Simulation summary

crystal  space group  system  theory  remark  result  observed
TiTaW2N4  P3m1, no. 156  under 6 GPa pressure  DFT-PBE  -  volume 12.0 Å³/atom  -
Na2O  Fm-3m  +4.5% shear strain between [001] and [110]  r2SCAN+D3(BJ)  -  energy relative to the unstrained cell 2.466 meV/atom; shear stress 1.422 GPa  -
PtAu  R-3m, no. 166  -  DFT (LDA)  -  density of states within about 0.2 eV of the Fermi level 0.579 states/eV per atom; mean Fermi velocity 6.514 10⁵ m/s  -
YAl2  Fd-3m  +1% biaxial strain in the (001) plane  DFT-PBE  -  lowest optical phonon at the zone centre (negative if imaginary) 150.6 cm⁻¹  -
YbMn2SbBi  P3m1, no. 156  uniaxial strain ε = -0.8% along [0001]  DFT-PBEsol  4f moments left out  largest spin moment on one atom 3.736 μB; energy relative to the unstrained cell 0.243 meV/atom; uniaxial stress, positive in tension -0.363 GPa  unstrained YbMn2SbBi (alloy, P-3m1): ordered moment 3.5 μB (for Mn, 2 K, neutron diffraction)
Gd4Pd4Ge3  C2/c  -  PBE+U  -  volume 20.8 Å³/atom  -
HfGeSi  Fdd2, no. 43  -  r2SCAN+SOC  doubtful: it includes the strain energy of another functional's geometry  formation energy -0.43 eV/atom  -
PtSi  P213, no. 198  -  SevenNet-l3i5 (machine-learned potential)  -  volume 14.8 Å³/atom  PtSi (Pnma): volume 14.95 Å³/atom (diffraction)